Computed values

| Crystal | Symmetry | System | Theory | Remark | Result | observed |
|---|---|---|---|---|---|---|
| SbSBr | Pnma | on the lattice of SbSI | r2SCAN+D3(BJ) | doubtful | direction-averaged hole mass mh (harmonic mean) 1.067 mₑ | - |
| Sr2NiTeO6 | I4/m | -1% uniaxial strain along [001] | r²SCAN | not the ground state | maximum local spin moment 1.668 μ_B | - |
| BaH2GeO4 | I-42d | - | mBJ | doubtful | direction-averaged hole mass mh (harmonic mean) 6.851 mₑ | - |
| tetrataenite (FeNi) | - | - | r²SCAN | - | volume 11.2 A^3/atom | volume = 11.49 Å³/atom (diffraction) |